Compound  Symmetry  Case  Theory  Remark  Result  observed
Ag4Mg3Sc  P4/mmm  ordered P4/mmm structure with 50% unlike-atom pairs  LDA  -  density of states within about 0.4 eV of the Fermi energy 0.435 states/eV per atom; relative energy vs. Im-3m ordering -47.40 meV atom⁻¹  -
Ga2InN3  P63mc  -  SevenNet-l3i5 (machine-learned potential)  -  single-crystal elastic constant C44 61.25 GPa; Poisson's ratio (Hill) 0.294; hardness (Vickers, empirical estimate) 10.84 GPa; longitudinal acoustic velocity (polycrystalline average) 6.281 km/s; transverse sound velocity vt of the polycrystalline aggregate 3.393 km/s; θD from the mean sound velocity 477.7 K  -
VHfTaS6  P3m1  on the lattice of VHfTaSe6  PBE+D3(BJ)  -  density of states within about 0.2 eV of the Fermi energy 0.408 states/eV per atom; spin polarisation near the Fermi level 48.64 %; maximum site-projected spin moment 1.183 μB  -
TiRuO3  R-3  -  SevenNet-l3i5 (machine-learned potential)  doubtful: it relaxed to a cell whose proportions differ from the given one's by over 8%  min. optical phonon freq. at Γ (imag. as negative) 98.82 cm^-1  -
GeNi4Si3  R3  +2.4% uniaxial deformation along [1-100], cell otherwise fixed  PBE  -  density of states within about 0.2 eV of the Fermi energy 0.395 states/eV per atom; strain energy per atom 4.462 meV atom⁻¹; axial stress under uniaxial loading (tensile positive) 5.031 GPa  -
YInGa4N6  Cm  -  GFN1-xTB (tight binding)  -  GH 30.79 GPa; E_VRH 83.16 GPa; Poisson's ratio (Hill) 0.350; longitudinal acoustic velocity (polycrystalline average) 4.640 km/s; transverse sound velocity vt of the polycrystalline aggregate 2.228 km/s; θD from the mean sound velocity 320.1 K  -
C6Ni3Sc2  Cmmm  -  PBE  -  net magnetic moment μ 0.00 Bohr magnetons per atom  -
iron palladium  Pm-3m  -  PBE  not the ground state  density of states within about 0.2 eV of the Fermi energy 1.382 states/eV per atom; ⟨vF⟩ 2.914 10⁵ m/s; spin polarisation near the Fermi level -82.97 %; maximum site-projected spin moment 2.997 μB  FePd (CuAuI type, P4/mmm): ordered moment = 2.85 μB (for Fe)
GeSiO4  Cmmm  +1% uniaxial strain along [001]  PET-OMat-S (machine-learned potential)  without LO-TO splitting  highest phonon wavenumber at q = 0 (without LO–TO splitting) 836 cm^-1  -
C7GeSi6  R3m  -  SevenNet-0+D3(BJ) (machine-learned potential)  -  single-crystal elastic constant C44 105.1 GPa; Poisson's ratio (Hill) 0.265; hardness (Vickers, empirical estimate) 18.23 GPa; longitudinal acoustic velocity (polycrystalline average) 10.15 km/s; transverse sound velocity vt of the polycrystalline aggregate 5.738 km/s; θD from the mean sound velocity 867.1 K  -
Ca4AsBiO  I4mm  -  PBE  -  reciprocal of the direction-averaged inverse hole effective mass 0.260 m_e; GH 33.22 GPa; E_VRH 80.53 GPa; single-crystal elastic constant C11 98.21 GPa; single-crystal elastic constant C12 27.24 GPa  -
ZrSe3  P21/m  -0.75% uniaxial strain along [100]  r2SCAN+D3(BJ)  -  cell volume per atom 23.8 Å3/atom  unstrained ZrSe3 (P21/m): volume = 23.89 Å³/atom (diffraction)
Al2AuPd  Fm-3m  -  r2SCAN+rVV10  -  density of states within about 0.2 eV of the Fermi energy 0.196 states/eV per atom; ⟨vF⟩ 13.18 10⁵ m/s; GH 42.04 GPa; E_VRH 116.2 GPa; single-crystal elastic constant C11 186.9 GPa; single-crystal elastic constant C12 153.2 GPa  -
Zn4Se3Te  P3m1  -  r2SCAN+D3(BJ)-ATM  -  E_form -0.73 eV/atom  -
6H-silicon carbide  P63mc  initially P63mc, polymorph 2  r2SCAN+D3(BJ)  doubtful: it includes the strain energy of another functional's geometry  E_form -0.38 eV/atom  formation enthalpy = -65.2 kJ/mol (6H, 298 K)
AlGaIn2N4  P3m1  -0.8% uniaxial strain parallel to [11-20]  PBEsol  -  a 3.331 angstrom; lattice parameter c 10.97 angstrom; density 6.059 g/cm³; mean nearest-neighbour (NN) spacing 1.970 angstrom; minimum distance from Al to its nearest neighbors 1.866 angstrom; first-shell Al bond distance (max.) 1.998 angstrom  -